Simulation summary

formula	space group	case	measured	theory	remark	result
SrAlPt2Sn	I-4m2	-	-	GAM	-	E_f -0.41 eV atom⁻¹
Ru2Rh2Co	Immm	-	-	optB88-vdW	-	calculated band gap Eg 0.00 eV
VRh	P2/m	-	-	PET-OMat-S (machine-learned potential)	without LO-TO splitting	highest optical phonon frequency at Γ 281 cm⁻¹
trigonal Mo2C	P-3m1, trigonal	-	Mo2C (β, hexagonal, P63/mmc): formation enthalpy = -46 kJ/mol, or -0.159 eV/atom (298 K)	PET-MAD-S 1.6 (machine-learned potential)	-	E_f -0.09 eV atom⁻¹
yuanjiangite (AuSn)	-	ε_[1-100] = +2%, uniaxial	unstrained AuSn (P63/mmc): volume = 22.35 Å³/atom (diffraction)	SevenNet-l3i5 (machine-learned potential)	-	mean atomic volume 24.0 Å³ per atom
Na2CdSTe	P3m1	-	-	HSE	-	E_f -0.96 eV atom⁻¹
tetragonal CuHfP2	P4/nmm, tetragonal	-	-	HSE	-	calculated band gap Eg 0.00 eV
monoclinic InSe	C2/m	+3.38% shear strain between [010] and [100]	-	rev-vdW-DF2	-	E_strain 2.142 meV per atom; τ_shear 0.757 GPa
tetragonal B5N2P2As	I-4m2, tetragonal	ε_[001] = -2%, uniaxial	-	GFN1-xTB (tight binding)	-	E_strain 4.080 meV per atom; uniaxial tensile stress (negative in compression) -6.614 GPa
trigonal CsTlZrF6	P312, trigonal	-	-	PET-MAD-S 1.6 (machine-learned potential)	-	E_f -3.41 eV atom⁻¹
hexagonal TiAgSn	P63/mmc, hexagonal	-	-	r2SCAN+SOC	-	calculated band gap Eg 0.00 eV
orthorhombic Y2Si	Cmcm, orthorhombic	-	-	GGA-PBEsol	doubtful	EPC constant λ 0.260; mean free path le of conduction electrons at 300 K 4.637 nm